Computed values

GW (G0W0@PBEsol) predicts that antimony trifluoride (#40) (1 GPa) has a calculated lowest direct band-gap energy E_dir of 7.263 eV. hybrid DFT (HSE06) predicts that Ba3In2O6 (#139) (under uniaxial strain of -1% in the [110] direction) has a calculated lowest direct band-gap energy E_dir of 2.885 eV. hybrid DFT (HSE06) predicts that LaScCu2O2Te2 (P4mm) has a calculated lowest direct band-gap energy E_dir of 1.822 eV. B3PW91 gives lanthanum tungsten nitride (#11) a calculated lowest direct band-gap energy E_dir of 3.146 eV. When LaWN3 (R3c) is measured, the smallest direct gap is 2.2 eV (powder). HSE12s gives chalcopyrite zinc tin arsenide ((001)-plane biaxial strain: +0.5%) a calculated lowest direct band-gap energy E_dir of 0.787 eV, a strain energy per atom of 0.297 meV atom⁻¹ and an average in-plane normal stress (+ tensile, − compressive) of 0.469 GPa. Experiment gives unstrained ZnSnAs2 (I-42d) a band gap of 0.7 eV (polycrystal, thermal gap from Arrhenius slope of high-temperature conductivity). DFT-LDA predicts that Zn5S2SeTe2 (R3m) (+1.5% uniaxial strain along [1-100], other dimensions held) (remark: doubtful: the gap is so narrow that the bands may be crossed or inverted) has a calculated lowest direct band-gap energy E_dir of 0.089 eV. WC predicts that BaSrAuBi (F-43m) has a calculated lowest direct band-gap energy E_dir of 0.771 eV. TASK gives ordered Sn0.5Ge0.5O2 (#119) a calculated lowest direct band-gap energy E_dir of 3.501 eV. HISS gives ordered Sc0.5Al0.5N (#25) a calculated lowest direct band-gap energy E_dir of 2.592 eV. hybrid DFT (HSE06) gives monoclinic nickel diphosphide (#15) a calculated lowest direct band-gap energy E_dir of 1.530 eV. Measurements on it find an optical gap of 0.73 eV (298 K). hybrid DFT (HSE06) predicts that calcium orthostannate (#55) (9 GPa) has a calculated lowest direct band-gap energy E_dir of 4.946 eV. When Ca2SnO4 (Pbam) at ambient pressure is measured, the band gap is 5.05 eV. DD-PBE0 gives Ag2ZnSiS4 (#7) a calculated lowest direct band-gap energy E_dir of 3.163 eV. As measured, it has a band gap of 3.28 eV (monoclinic, direct). DFT (r2SCAN) gives Rb2LiLuF6 (#225) (fixed Rb2LiScF6 cell) a calculated lowest direct band-gap energy E_dir of 7.468 eV. hybrid DFT (HSE06) gives Cu2SnTe3 (#44) (biaxially strained by +1.6% in the (001) plane, cell otherwise fixed) (remark: doubtful) a calculated lowest direct band-gap energy E_dir of 0.231 eV. WC predicts that 2H-Si0.5Ge0.5 ((0001)-plane biaxial strain: -1.2%) has a calculated lowest direct band-gap energy E_dir of 0.605 eV. rSCAN gives Cd2Zn2SeTe3 (#115) a calculated lowest direct band-gap energy E_dir of 1.165 eV.